Computed values

SrZnSn₂O₆ (P4/mmm, tetragonal) by SevenNet-0 (machine-learned potential) → lowest optical phonon frequency at Γ (imaginary shown as negative) -237.5 cm⁻¹
Ti3Nb2Ru5 (P2/m) by MACE-MPA-0 (machine-learned potential) → B0 215 GPa
TaWMoN₃ (Amm2, orthorhombic) by revTPSS (remark: doubtful: it includes the strain energy of another functional's geometry) → E_f -0.6 eV/atom
SnSi₃O₈ (P3, trigonal), +3% isotropic strain within the (0001) plane by PBEsol → ε⊥ (normal to the (0001) plane) -1.069 %
cubic antiperovskite Na₃OCl, +2% isotropic strain within the (001) plane by PBE → cell volume per atom 20 Å3/atom; vs lab value: unstrained Na3OCl (Pm-3m): volume = 18.18 Å³/atom (diffraction)
Hf₂SSe₂Te (Cm, monoclinic) by PBE+D3(BJ) → E_f -1.3 eV/atom
Cr₂WMoN₄ (P3m1, trigonal), +1.6% isotropic strain within the (0001) plane by LDA → cell volume per atom 9 Å3/atom
NaYIr₅Ag₅ (Cmm2, orthorhombic) by PBEsol → a-axis length 5.316 angstrom, lattice constant b 9.350 angstrom, length of lattice vector c 8.837 angstrom, crystal density 12.19 g cm⁻³, average nearest-neighbor distance 2.641 angstrom, min. Na–1NN distance 2.792 angstrom